Simulation summary

Task: estimate the r2SCAN+rVV10 shifted to the HSE06 gap result for orthorhombic cadmium antimonide (#61).
Answer: refractive index at long wavelengths 4.33, electronic permittivity 18.8, refractive index at 589 nm 5.76, birefringence at long wavelengths 0.220, birefringence at 589 nm 2.303 and onset of direct absorption at 1 per μm 0.88 eV
When CdSb (Pbca) is measured, the refractive index is 4.78 (at 3000 nm, greatest principal value, quoted from Zavetova).